Calculated properties

[PBEsol] YIn2N3 in Immm, (001) surface, 19.9 Å film: calculated band gap = 0.00 eV
[HSE06] SnGeTe2 in Pm, no. 6: calculated band gap = 0.31 eV
[LDA] ZrMo2N3 in P6_322, no. 182, (10-10) surface, 8.7 Å slab: calculated band gap = 0.00 eV
[PBE0@PBE] HfSSe in R3m, no. 160, nanosheet, thickness 1 layer: calculated band gap = 2.35 eV
[r2SCAN+rVV10] L12 AlFe3, (111) surface, 6.2 Å slab: calculated band gap = 0.00 eV [measured: bulk AlFe3 (Fm-3m): band gap 0 eV (metallic, no gap)]
[PBE] BaHgO2 in R-3m, (11-20) surface, 8.4 Å film: calculated band gap = 2.25 eV
[PBE0] Cd4Se3S in P-43m: calculated band gap = 2.27 eV
[GW (G₀W₀@PBE)] Ge4SeS3 in Pm, no. 6: calculated band gap = 1.27 eV
[PBE] Sr2Ca2Al6O13 in Fmm2, no. 42: calculated band gap = 3.67 eV
[PBE0@PBE] PbSnO2, nanosheet: calculated band gap = 4.06 eV
[PBE0@PBE] InGaSTe in Pmn2_1, no. 31, (100) surface, 6.1 Å slab (remark: doubtful): calculated band gap = 1.49 eV
[PW91] SiS2 in Pa-3, (001) surface, 5.7 Å film (remark: doubtful: the cells may differ in a second way, such as a distortion that only some of them made, so their differences needn't come from the stated change): calculated band gap = 1.07 eV
[HSE06@PBE] alpha-cristobalite SiO2, (001) surface, 7.1 Å slab: calculated band gap = 5.43 eV [measured: bulk SiO2 (quartz, P3121): band gap 9.0 eV (approximate)]
[LDA] BaCu2PAs in I4mm, (100) surface, 4.1 Å film: calculated band gap = 0.00 eV
[HSEsol] scheelite-type YVO4: calculated band gap = 4.25 eV [measured: YVO4 (I41/amd): band gap 3.8 eV]
[PBE] ZrVCo2Si2 in Pmn21: calculated band gap = 0.00 eV
[PBEsol] GaAl2As3 in P3m1, no. 156, (11-20) surface, 10.0 Å slab: calculated band gap = 0.68 eV
[PBE] Bi2InGaO6 in R3, no. 146: calculated band gap = 1.70 eV
[r²SCAN] LaTiAl4 in P6/mmm, no. 191, (11-20) surface, 8.9 Å slab: calculated band gap = 0.00 eV
[HSE06@PBE] Mg3Al2Si3N8 in Pm, no. 6: calculated band gap = 4.13 eV
[HSE06@PBE] InGaS2 in P3m1, no. 156, nanosheet, thickness 1 layer: calculated band gap = 2.84 eV
[HSE06@PBE] SnGeSb4Te8 in Cm (remark: doubtful: the step to a band edge, which was taken from another method's bands, may not hold here): calculated band gap = 0.24 eV
[PBEsol] PtPd, thin film exposing the (101) face, around 14 Å thick, {111} surface in the parent cubic setting, substitutional Au on the outermost Pt sites: calculated band gap = 0.00 eV
[HSE06@PBE] paraguanajuatite (Bi2Se3): calculated band gap = 0.49 eV [measured: band gap 0.27 eV (tetradymite, 298 K)]
[PBEsol] GeSi3 in P3m1, no. 156: calculated band gap = 0.28 eV
[PBE+D3] α-CaH2, (100) surface, 14.8 Å slab: calculated band gap = 3.21 eV
[HSE06@PBE] alpha′-Ga2S3 in Cc, no. 9: calculated band gap = 2.75 eV [measured: optical gap 3.44 eV (α, monoclinic)]
[PBEsol] Mo2N in R-3m, no. 166: calculated band gap = 0.00 eV [measured: Mo2N (phase not stated): band gap 0 eV (a metal, no gap)]
[PBEsol] CaMgO4 in P21/c: calculated band gap = 3.46 eV
[LDA] hcp Mn in P6_3/mmc, no. 194: calculated band gap = 0.00 eV [measured: Mn (P4132): band gap 0 eV (a metal, no gap)]
[HSE06+D3(BJ)] CaSb2, thin film exposing the (010) face, about 9 Å thick, with barium in place of the outermost calcium: calculated band gap = 0.00 eV
[rVV10] Cu, (001) surface, 16.3 Å slab: calculated band gap = 0.00 eV [measured: bulk Cu (Fm-3m): band gap 0 eV (a metal, no gap)]